DFT results

## Mg3CdZn3O7 (Cm), neutral zinc monovacancy (site 2 of 3), 28-atom cell
DFT-PBEsol results
total spin magnetic moment of the cell: 2 μ_B
maximum local spin moment: 0.420 μ_B

## RhCo3Ni2 (11-20) (P3m1), 6.3 Å film
DFT-PBEsol results
net magnetization: 1.23 μB/atom

## BaTeI (010) (Immm), 6.5 Å film
HSE12 results
calculated electronic band gap: 3.08 eV

## Sc3RuAl2 (P4/mmm), neutral Sc-on-Ru antisite, 24-atom cell
WC results
N(E) within ~0.4 eV of E_F: 0.596 states/eV per atom

## SrMgAu5 (100) (I-4m2), 3.6 Å film
HSE12 results
calculated electronic band gap: 0.00 eV

## K2NaIrH6 (Fm-3m)
DFT-HSE06 results
calculated min. direct gap: 3.858 eV

## chalcopyrite ZnSiP2 (I-42d), W substituting for Si, 1 in 8
DFT-PBEsol results
remark: doubtful: the moment doesn't fit the electron count, so bands are partly filled on this k-mesh
total spin magnetic moment of the cell: 1.108 μ_B
maximum local spin moment: 0.607 μ_B

## V2GaC MAX phase, substitutional mercury impurity at the gallium site, 1 in 8
DFT-HSE06 results
N(E) within ~0.4 eV of E_F: 0.405 states/eV per atom

## ScIrBi (110) (F-43m), 11.3 Å film
DFT-HSE06 results
calculated electronic band gap: 0.00 eV

## TiO2-II (Pbcn), substitutional tellurium impurity at the titanium site, 1 in 8
DFT-HSE06 results
calculated maximum gap around the Fermi energy: 2.346 eV
calculated energy gap between occupied and unoccupied states: 2.346 eV
observed: TiO2 (Pbcn): optical gap 3.18 eV (nanostructure, roughly, taken as an indirect gap, at an unstated temperature, by EELS and diffuse reflectance, on a nanocrystalline powder)

## BaGa (P63/mmc), (11-20) surface, 8.4 Å film
DFT-PBEsol results
γ_surf: 0.58 J/m²

## YNiZn3 (010) (P21/m), 8.0 Å film
HSE12s results
calculated electronic band gap: 0.00 eV

## Nb4ZnSi (P4/mcc)
DFT-r2SCAN results
ΔE_f: -0.35 eV/atom

## Y8ZnAl2 (100) (C2/m), 8.8 Å film
r²SCAN+SOC results
remark: doubtful: it includes the strain energy of another functional's geometry
γ_surf: 1.26 J/m²

## SrVO3 (010) (P21/m), 7.9 Å film
r²SCAN+D3(BJ)-ATM results
IP: 3.36 eV

## AlB2-type YSi2, substitutional copper impurity at the silicon site, 1 in 16
DFT-PBEsol results
energy of substitution: -1.37 eV

## Cu2ZnBr4 (P-42m), substitutional cadmium impurity at the copper site, 1 in 8
HLE16 results
total spin magnetic moment of the cell: 0.997 μ_B
maximum local spin moment: 0.403 μ_B

## Ga6AlAs7 (I-4m2), substitutional mercury impurity at the gallium site (site 3 of 3), 8.33% Hg
DFT-HSE06 results
calculated maximum gap around the Fermi energy: 0.913 eV
calculated energy gap between occupied and unoccupied states: 0.000 eV

## BaSrIrGa (R3m)
PET-OMAD-S (machine-learned potential) results
remark: without LO-TO splitting
maximum zone-center phonon frequency (no LO-TO splitting): 209 cm^-1

## Al6C3N2 (R-3m), substitutional titanium impurity at the aluminum site (next to 1 N), 1 in 24
vdW-DF-cx results
total spin magnetic moment of the cell: 0.926 μ_B
maximum local spin moment: 0.603 μ_B

## TiPtCuAl (110) (F-43m), 10.8 Å film
DFT (LDA) results
remark: doubtful: it includes the strain energy of another functional's geometry
γ_surf: 1.99 J/m²

## CdGeO3 (C2/c)
DFT-r2SCAN results
ΔE_f: -1.64 eV/atom

## MoTlOI4 (C2), two-dimensional structure, 2 layers
DFT-r2SCAN results
remark: not the ground state
IP: 5.73 eV

## Sr2ZnO3 (001) (C2/c), 5.9 Å film
DFT (LDA) results
remark: doubtful: it includes the strain energy of another functional's geometry
γ_surf: 1.18 J/m²

## MnSb2 (001) (Pa-3), 12.9 Å film
DFT-HSE06 results
N(E) within ~0.2 eV of E_F: 0.253 states/eV per atom
spin polarisation of the electronic states near the Fermi level: 11.23 %
maximum local spin moment: 3.872 μ_B

## Sc2LiGa2 (P4/mbm)
GAM results
remark: doubtful: it relaxed to a cell whose proportions differ from the given one's by over 8%
N(E) within ~0.4 eV of E_F: 0.730 states/eV per atom

## MnCr3Co4Ge4 (C2/m)
DFT-r2SCAN results
calculated electronic band gap: 0.00 eV

## Ni3In2 (10-10) (P63/mmc), 9.0 Å film
r²SCAN+rVV10 results
N(E) within ~0.2 eV of E_F: 0.605 states/eV per atom

## MnNi2Cu (I4/mmm)
DFT-r2SCAN results
ΔE_f: -0.11 eV/atom

## Mg2ZnCdS4 (Cm)
DFT-r2SCAN results
average volume per atom: 22.5 Å³ per atom

## KAgSe (100) (P4/nmm), 13.3 Å film
DFT-HSE06 results
electron affinity: 2.68 eV

## Cs2VOF5 (100) (I4mm), 9.3 Å film
AM05 results
calculated electronic band gap: 2.61 eV